Simulation summary

| crystal | space group | system | theory | remark | result | expt. |
|---|---|---|---|---|---|---|
| Ca₂LaO₂ (calcium lanthanum oxide) | R3̄m | - | rVV10 | - | B_0 65 GPa | - |
| Sr₄BiTeSBr | I4̄m2 | - | DFT (r2SCAN) | - | calculated direct band gap 1.397 eV | - |
| MnFe₃Au₂C₂ (manganese iron gold carbide) | Pm | - | DFT (PBEsol) | - | DOS near E_F (about ±0.4 eV) 0.698 states/eV per atom; electron spin polarization in an energy window around E_F -50.12 %; Voigt–Reuss–Hill shear modulus 84.38 GPa; Young's modulus E in the Hill approximation 223.1 GPa; highest phonon frequency at q = 0 for the cell used in the calculation 709.2 cm⁻¹; largest local spin magnetic moment μ_spin 2.158 μ_B | - |
| Ca₂ZrSnN₄ (calcium zirconium tin nitride) | P2/m | - | hybrid DFT (HSE06) | - | volume per atom 13.1 Å³/atom | - |
| Rh₂Sb (rhodium antimonide) | Fm3̄m | - | DFT (r2SCAN) | - | volume per atom 18.0 Å³/atom | Rh2Sb (Pnma): volume 15.89 Å³/atom (diffraction) |
| In₂Ga₂PAs₃ | R3m | - | DFT-LDA | - | volume per atom 24.2 Å³/atom | - |
| Cd₂Zn₄SeS₅ | P1 | - | evGW0@PBEsol | - | calculated band gap E_g 2.61 eV | - |
| AgCuHgPbSe₄ | I4̄ | - | PET-OMAD-S (machine-learned potential) | metallic, and in good metals electrons carry most of the heat; the lattice part leaves out scattering by electrons, so may be too high | min. optical phonon freq. at Γ (imag. as negative) 28.22 cm⁻¹; orientation-averaged phonon thermal conductivity at room temperature 0.909 W/(m·K); lattice thermal conductivity κ_⊥ (normal to c) at room temperature 0.960 W/(m·K); c-axis κ_lat at room temperature 0.808 W/(m·K); κ_l,avg (300 K, no isotope scattering) 0.911 W/(m·K) | - |
| Cd₄HgSeTe₄ | R3m | - | Stillinger-Weber (force field) | - | C44 18.28 GPa; isotropic Poisson ratio (VRH) 0.303; longitudinal acoustic velocity (polycrystalline average) 3.365 km s⁻¹; transverse wave speed c_T in a polycrystalline solid 1.789 km s⁻¹; θ_D from elastic constants 186.3 K | - |
| ScRhCoCd intermetallic | Imm2 | - | PBEsol+DMFT | - | maximum dynamically screened moment of a d shell in the paramagnetic state 0.499 μ_B; maximum equal-time d-shell moment 1.450 μ_B; ratio of the quasiparticle effective mass to the band mass 1.623 | - |
| Cd₄Se₃Te | Cmmm | - | WC | - | calculated band gap E_g 0.00 eV | - |
| Zn₃SiAl | P6₃mc | - | hybrid DFT (HSE06) | doubtful: the k-mesh, or the interpolation on it, may be too coarse | DOS near E_F (about ±0.2 eV) 0.344 states/eV per atom | - |
| InB₃N₄ | P4̄3m | - | DFT (PBEsol) | - | isotropic Poisson ratio (VRH) 0.270; Vickers hardness H_V from an empirical formula 22.80 GPa; longitudinal acoustic velocity (polycrystalline average) 9.520 km s⁻¹; transverse wave speed c_T in a polycrystalline solid 5.346 km s⁻¹; θ_D from elastic constants 886.1 K | - |
| NaLiCl₂ (sodium lithium chloride) | Amm2 | - | DFT (PBEsol) | - | ε_∞ (isotropic average) 2.387; directionally averaged long-wavelength refractive index 1.545 | - |
| RbGeSbBr₆ | P312 | uniaxially strained by +2% along [0001] | MS-B86bl | - | volume per atom 42.5 Å³/atom | - |
| CuGa3P2S2 | P-4m2 | - | SG4 | - | formation enthalpy -0.45 eV per atom | - |
| Ti₂Ru₃Al intermetallic | P4/mmm | under biaxial strain of +3.6% in the (001) plane, other dimensions fixed | hybrid DFT (HSE06) | - | energy relative to the unstrained structure 60.26 meV per atom; ⟨σ_∥⟩ (tension positive) 17.57 GPa | - |
| Zr4NiCu | Cmmm | - | DFT (r2SCAN) | - | ρ 7.137 g/cm³; mean nearest-neighbour distance 2.819 Å; a-axis lattice constant 4.540 Å; unit cell dimension b 11.02 Å; lattice constant c 4.530 Å; average Ni-site bond length (8 nearest neighbors) 2.821 Å | - |
| Mg₃La₃Zn₂Al intermetallic | P6̄2m | - | HSEsol | - | DOS near E_F (about ±0.2 eV) 0.613 states/eV per atom; Voigt–Reuss–Hill shear modulus 23.04 GPa; Young's modulus E in the Hill approximation 59.62 GPa; C11 65.78 GPa; C12 37.94 GPa; C13 36.44 GPa | - |
| Bi₃Sb₂Te | P3̄m1 | - | DFT-LDA | - | volume per atom 31.2 Å³/atom | - |
| HfTi₂SiC₄ | P3m1 | - | r²SCAN+D3(BJ)-ATM | without LO-TO splitting | highest phonon wavenumber at q = 0 (without LO–TO splitting) 833 cm⁻¹ | - |
| Rb2PbZnF6 | Fm-3m | at 2.5 GPa | DFT (r2SCAN) | - | calculated direct band gap 5.291 eV | - |
| CsAuF₅ (cesium gold fluoride) | C2/m | - | MS1 | doubtful: it includes the strain energy of another functional's geometry | formation enthalpy -1.61 eV per atom | - |
| CsKLi2Se2 | P4mm | - | PET-MAD-S 1.6 (machine-learned potential) | - | Voigt–Reuss–Hill shear modulus 11.45 GPa; Young's modulus E in the Hill approximation 28.18 GPa; C11 43.86 GPa; C12 6.50 GPa; C13 11.79 GPa; C33 18.72 GPa | - |
| Li₂AuCu₃ intermetallic | P4/mmm | - | DFT (r2SCAN) | - | volume per atom 13.2 Å³/atom | - |
| BaMgAlSn₂ intermetallic | I4̄m2 | strained +2.25% in shear between [001] and [100] | hybrid DFT (HSE06) | - | DOS near E_F (about ±0.2 eV) 0.387 states/eV per atom; energy relative to the unstrained structure 0.885 meV per atom; stress in shear 0.424 GPa | - |
| CaAuAs | I41md | - | DFT (r2SCAN) | doubtful: it includes the strain energy of another functional's geometry | structural energy difference relative to the P63mc form 80.19 meV per atom | - |
| SrMgAg2Si2 | C2/m | - | PET-MAD-S 1.6 (machine-learned potential) | - | volume per atom 20.9 Å³/atom | - |
| HfZn3 | Pm-3m | on the lattice of NbZn3 | DFT (PBEsol) | - | mean nearest-neighbour distance 2.737 Å; average Hf-site bond length (12 nearest neighbors) 2.737 Å | - |
| Zn₅S₄Se | I4̄ | - | BLYP | - | calculated band gap E_g 1.96 eV | - |
| AgAlGeO₄ | I4̄ | - | DFT (PBEsol) | doubtful: two programs disagree under PBEsol | lattice thermal conductivity κ_⊥ (normal to c) at room temperature 2.188 W/(m·K) | - |
| K₅CuSb₂ (potassium copper antimonide) | R3̄m | - | DFT (r2SCAN) | without LO-TO splitting | highest phonon wavenumber at q = 0 (without LO–TO splitting) 243 cm⁻¹ | - |